PBEsol predicts that CaCl2-type calcium bromide (Pnnm) has a lowest q = 0 optical phonon frequency ν_opt (minus sign if imaginary) of 37.43 1/cm.
LDA predicts that MgHg₂STe₂ (Imm2) (+2% uniaxial strain along [100], other dimensions held) has a total energy per atom referenced to zero strain of 2.680 meV atom⁻¹ and a uniaxial tensile stress (negative in compression) of 1.596 GPa.
RPBE gives AgCo₄Rh (P6̄) (+3% biaxial strain in the (10-10) plane) a net magnetic moment μ of 1.35 μ_B/atom.
MACE-MPA-0 (machine-learned potential) gives Ni₄GeSi₃ (Pm) (+0.75% uniaxial strain along [001]) a total energy per atom referenced to zero strain of 0.266 meV atom⁻¹ and a uniaxial tensile stress (negative in compression) of 0.925 GPa.
MACE-MPA-0 (machine-learned potential) predicts that delafossite AgLuO₂ has an average volume per atom of 15.9 Å³/atom.
PBEsol predicts that AlGaInP₃ (Imm2) (+2% biaxial strain in the (001) plane) has a static relative permittivity of 12.8.
In experiments on unstrained MoS2 (P63/mmc), the highest zone-centre phonon is 470 cm⁻¹ (300 K, infrared reflectivity). LDA gives rhombohedral molybdenum disulphide (+1.5% biaxial strain in the (0001) plane, other dimensions held) (remark: without LO-TO splitting) a highest phonon wavenumber at q = 0 (without LO–TO splitting) of 462 1/cm.
PBEsol gives W₂Ta₃C₅ (R3̄m) (-1.5% biaxial strain in the (0001) plane) (remark: doubtful) a density of states within about 0.2 eV of the Fermi energy of 0.335 states/eV per atom.
PBE gives α-tungsten(VI) oxide (P4/nmm) (-3% biaxial strain in the (110) plane) a lowest q = 0 optical phonon frequency ν_opt (minus sign if imaginary) of -270.2 1/cm.
PBEsol gives Hf₂GaLiO₆ (P4/mmm) a density of states within about 0.2 eV of the Fermi energy of 0.580 states/eV per atom.
PBEsol predicts that AlFeLa₂O₆ (P4/mmm) (remark: doubtful) has a net magnetic moment μ of 0.23 μ_B/atom.
PBEsol predicts that Ca3Pb (Pm-3m) (+2% biaxial strain in the (110) plane) has an average volume per atom of 32.2 Å³/atom.
MACE-MPA-0 (machine-learned potential) gives Zr₂SrBaO₆ (Amm2) (+1.5% uniaxial strain along [010]) a total energy per atom referenced to zero strain of 2.095 meV atom⁻¹ and a uniaxial tensile stress (negative in compression) of 2.954 GPa.
PBEsol predicts that strontium nitride chloride (R3̄m) (-1% biaxial strain in the (0001) plane) has a theoretical smallest direct gap of 1.753 eV.
BLYP predicts that GaAl₅N₄As₂ (P31m) has a theoretical bandgap of 0.16 eV.
rSCAN gives NiTi₇Si₈ (Pm) a density of states within about 0.4 eV of the Fermi energy of 0.550 states/eV per atom.
r2SCAN predicts that In₃GaO₆ (R3) has a ΔHf of -1.87 eV per atom.
PBEsol predicts that InScN₂ (R3̄m) (-2.25% uniaxial strain along [0001]) has a theoretical smallest direct gap of 2.586 eV.
PBE gives GeHf₃C₃Sn (R3m) (remark: doubtful: it includes the strain energy of another functional's geometry) a ΔHf of 0.08 eV per atom.
MACE-MPA-0 (machine-learned potential) gives ZrGe3O8 (C2/m) (at 6 GPa) an average volume per atom of 10.3 Å³/atom.
PBE+D3(BJ) gives BiVC2 (P63mc) (-1.2% biaxial strain in the (0001) plane) an average volume per atom of 16.3 Å³/atom.
r2SCAN predicts that delafossite copper indium oxide has a lowest q = 0 optical phonon frequency ν_opt (minus sign if imaginary) of 121.8 1/cm.
PBEsol predicts that rock-salt hafnium nitride has a density of states within about 0.2 eV of the Fermi energy of 0.300 states/eV per atom.
PBEsol predicts that Sc2InAlN4 (R-3m) (+2.4% biaxial strain in the (0001) plane, other dimensions held) (remark: doubtful) has a total energy per atom referenced to zero strain of 19.42 meV atom⁻¹.
SevenNet-0 (machine-learned potential) predicts that Zn₂RuSc (Fm3̄m) has a lowest q = 0 optical phonon frequency ν_opt (minus sign if imaginary) of -34.41 1/cm.
PBEsol gives Ca2TiSiO6 (P4/mmm) a theoretical bandgap of 2.16 eV.
In experiments on unstrained Hf (P63/mmc), the volume is 22.35 Å³/atom (diffraction). PET-OMAD-S (machine-learned potential) predicts that hcp hafnium (P6₃/mmc) (-1.5% biaxial strain in the (10-10) plane) has an average volume per atom of 21.3 Å³/atom.
When ZrN (Fm-3m) is measured, the C44 is 138 GPa (rock salt), the Poisson's ratio is 0.25 and the Debye temperature is 515 K (B1, calorimetric, computed per mole of metal atoms, not per mole of all atoms, low-temperature specific heat). PBEsol gives rock-salt zirconium nitride an elastic constant C44 of 127.2 GPa, a Hill-averaged Poisson ratio of 0.248, a longitudinal wave speed cL in a polycrystal of 8.127 km s⁻¹, a polycrystalline transverse sound velocity of 4.706 km s⁻¹ and a Debye temperature from elastic constants of 683.4 K.
vdW-DF-cx gives CdZnSc4O8 (F-43m) an electron effective mass m* of 0.38 mₑ.
PBEsol predicts that a nanosheet of ZnCaBr₄ has a theoretical smallest direct gap of 3.414 eV.
PET-MAD-S 1.6 (machine-learned potential) predicts that ScGa₆InN₈ (P4̄2m) (remark: without LO-TO splitting) has a highest phonon wavenumber at q = 0 (without LO–TO splitting) of 704 1/cm.
PET-OMAD-S (machine-learned potential) gives Lu3ZrTe4 (Pm-3m) an elastic constant C11 of 146.1 GPa, an elastic constant C12 of 12.90 GPa and an elastic constant C44 of -15.62 GPa.